Calculated properties

InAgCs2Cl6 double perovskite, lattice parameters and atomic positions from r2SCAN+rVV10 by DD-r2SCANH with spin-orbit coupling -> calculated band gap 3.79 eV
HoAu2 (I4/mmm) by vdW-DF3-opt2 -> volume 20.3 Å³ per atom; vs experiment: volume 20.15 Å³/atom (diffraction)